Simulation summary

ZnMnSeTe (space group R-3m), spins ferromagnetic by DFT-LDA => a 3.657 Å, unit-cell edge length c 39.32 Å, calculated density 7.151 g/cm^3, average nearest-neighbour interatomic distance 2.601 Å
Hf4ZrN5 (space group I4/mmm), -2% biaxial strain in the (001) plane by r²SCAN => V/N 11.2 Å3/atom
rocksalt silicon carbide (space group Fm-3m) by DFT-LDA (remark: doubtful: it includes the strain energy of another functional's geometry) => energy relative to the P3m1 phase -36.16 meV atom⁻¹
Na2 O6 Pt1 (space group R-3) by GGA-PBE => formation enthalpy -0.59 eV atom⁻¹
As1 Br4 Li1 (space group R-3m) by MS2 => theoretical electronic band gap 0.00 eV
Cu2 Ga1 O4 Sc1 (space group C2/m) by PBEsol+U => effective mass of electrons 0.46 mₑ
Sb2 Sn1 Te4, 2D form by PBE0@PBE => ionization potential (IP) 5.08 eV
Br1 Hg2 I1 (space group I4mm) by r²SCAN => V/N 34.8 Å3/atom
PdCoO2 delafossite by DFT-LDA (remark: doubtful) => N(E) within ~0.2 eV of EF 0.220 states/eV per atom
C2 Ge1 Sn3 (space group I-4m2) by PET-MAD-S 1.6 (machine-learned potential) => formation enthalpy 0.59 eV atom⁻¹
Cd1 S1 Se1 Sn1 (space group Pmm2) by DFT-LDA => formation enthalpy -0.32 eV atom⁻¹
wurtzite AlN (space group P63mc) by r²SCAN => V/N 10.5 Å3/atom [expt.: volume 10.43 Å³/atom (diffraction)]